{"compound": "Fe₂Co₃Ni₃", "space_group": "Pmmm, #47", "method": "SevenNet-0 (machine-learned potential)", "atomic volume [Å³ per atom]": 11}
{"compound": "ordered Hf₀.₂₅Ti₀.₇₅O₂", "space_group": "Cmmm, #65", "system": "+1.5% biaxial strain in the (100) plane", "method": "SevenNet-l3i5+D3(BJ) (machine-learned potential)", "total energy per atom referenced to zero strain [meV/atom]": 8.248, "average in-plane normal stress (+ tensile, − compressive) [GPa]": 7.753}
{"compound": "SiO2", "space_group": "P6222", "system": "+0.5% uniaxial strain along [0001]", "method": "PBE+D3", "total energy per atom referenced to zero strain [meV/atom]": 0.107, "uniaxial stress σ (positive in tension) [GPa]": 0.499}
{"compound": "GdFeO3-type BaZrS₃", "system": "-1.5% biaxial strain in the (010) plane", "method": "PBE", "calculated lowest direct band-gap energy E_dir [eV]": 0.973, "experiment": "unstrained BaZrS3 (distorted perovskite, Pnma): band gap = 1.81 eV (ceramic, 300 K, photoluminescence)"}
{"compound": "Fe₃Co₃Pb₂C₂", "space_group": "Pmmm, #47", "system": "+1.5% biaxial strain in the (100) plane, other dimensions held", "method": "PBEsol", "⟨d_NN⟩ [Å]": 2.101, "smallest first-neighbour distance of iron [Å]": 1.923, "maximum distance from Fe to its first-shell neighbors [Å]": 1.968}
{"compound": "In₂AlSbAs₂", "space_group": "I4̄m2, #119", "system": "-3% biaxial strain in the (001) plane", "method": "PET-OMat-S (machine-learned potential)", "total energy per atom referenced to zero strain [meV/atom]": 11.79, "average in-plane normal stress (+ tensile, − compressive) [GPa]": -2.182}
{"compound": "ordered GaTe₀.₅Se₀.₅", "space_group": "P6₃mc, #186", "method": "rev-vdW-DF2", "hole eff. mass (directional harmonic avg.) [mₑ]": 0.191, "Hill-averaged shear modulus G_H [GPa]": 16.12, "E_VRH [GPa]": 40.29, "single-crystal elastic constant C11 [GPa]": 75.33, "single-crystal elastic constant C12 [GPa]": 18.31}
{"compound": "La₂MnSbO₇", "space_group": "Imma, #74", "method": "PBE+U", "maximum site-projected spin moment [μ_B]": 3.970}
{"compound": "MgCd5S6", "space_group": "P3m1", "system": "on the lattice of MgCd5Se6", "method": "HSE06@PBE", "calculated E_gap [eV]": 2.0}
{"compound": "ordered Zn₀.₅Cd₀.₅S₀.₅Se₀.₅", "space_group": "Pm, #6", "system": "+2% uniaxial strain along [010]", "method": "PBEsol", "m_e* [mₑ]": 0.10}
{"compound": "Mn₃Co₆Ga₂Ge", "space_group": "P3̄m1, #164", "system": "-4.5% uniaxial strain along [11-20]", "method": "PBE", "unit cell dimension a [Å]": 4.070, "unit cell dimension c [Å]": 9.990, "theoretical density [g/cm^3]": 8.781, "⟨d_NN⟩ [Å]": 2.426, "smallest first-neighbour distance of germanium [Å]": 2.421, "maximum distance from Ge to its first-shell neighbors [Å]": 2.498}
{"compound": "Y₃Sc₂BN₆", "space_group": "P2/m, #10", "method": "LDA", "calculated E_gap [eV]": 0.2}
{"compound": "Sn₃N₄", "space_group": "I4̄3d, #220", "method": "PBE", "remark": "doubtful: the gap is so narrow that the bands may be inverted", "hole eff. mass (directional harmonic avg.) [mₑ]": 1.914}
{"compound": "CuPt-ordered InGaSb2", "space_group": "R3m", "method": "r²SCAN+D4", "remark": "doubtful: it includes the strain energy of another functional's geometry", "E − E(C222) [meV/atom]": -202.9}
{"compound": "TiW₃CN₃", "space_group": "P3m1, #156", "method": "r2SCAN", "DOS near E_F (about ±0.2 eV) [states/eV per atom]": 0.399}
{"compound": "Zn₂SiO₄ phase II", "system": "+2.4% uniaxial strain along [001]", "method": "PBEsol", "unit cell dimension a [Å]": 6.963, "unit cell dimension c [Å]": 6.593, "theoretical density [g/cm^3]": 4.631, "⟨d_NN⟩ [Å]": 1.739, "smallest first-neighbour distance of oxygen [Å]": 1.650, "maximum distance from O to its first-shell neighbors [Å]": 1.650, "experiment": "unstrained Zn2SiO4 (I-42d): a = 7.007, c = 6.464 Å (diffraction structure refinement); unstrained Zn2SiO4 (willemite, R-3): density = 4 g/cm³ (specific gravity)"}